First-principles data

PBEsol gives V3Mn3Sb2 (R32) a calculated energy band gap of 0.00 eV.

HSE06+D3(BJ) predicts that C<sub>2</sub>H<sub>7</sub>N<sub>3</sub>O<sub>2</sub> (#2) (at a pressure of 3 GPa) has a V/N of 7.0 Å³ per atom. Experiment gives C2H7N3O2 (P-1) at ambient pressure a volume of 7.98 Å³/atom (293 K, diffraction).